Rb2CuCr4O14·2H2O (P-1): theory against experiment

Volume
- calculated, r²SCAN+U: 14.11 Å³/atom
- calculated, r2SCAN: 14.07 Å³/atom
- expt.: 14.11 Å³/atom (diffraction)